Computed values

| Formula | Space group | Case | measured | Theory | Result |
|---|---|---|---|---|---|
| monoclinic WMoSe₃Te | C2/m | - | - | PBE+D3(BJ) | unit cell dimension a 26.69 Å; cell parameter along the b axis 3.332 Å; c 5.764 Å; calculated density 8.523 g/cm^3; average nearest-neighbor distance 2.562 Å; conventional unit cell angle β 101.6 ° |
| trigonal TiSnS₃Se | P3m1 | As_S center (site 1 of 3), x_As = 16.7% | - | PBE+D3(BJ) | unit cell dimension a 3.596 Å; c 11.22 Å; avg. dopant–NN distance (3 neighbors) 2.607 Å; atomic volume change ΔΩ/Ω0 -0.776 % |
| Si | Ia-3 | - | a = 6.636 Å (diffraction), density = 2.559 g/cm³ (Si-III (gamma), cubic, metastable, after pressure release) | r²SCAN | unit cell dimension a 6.643 Å; calculated density 2.546 g/cm^3; average nearest-neighbor distance 2.318 Å; mean Si–neighbor distance (4 nearest neighbors) 2.374 Å |
| YPtSb | F-43m | Ge substituting for Sb, 25% Ge | - | r²SCAN | unit cell dimension a 6.548 Å; avg. dopant–NN distance (4 neighbors) 2.802 Å; atomic volume change ΔΩ/Ω0 -1.661 % |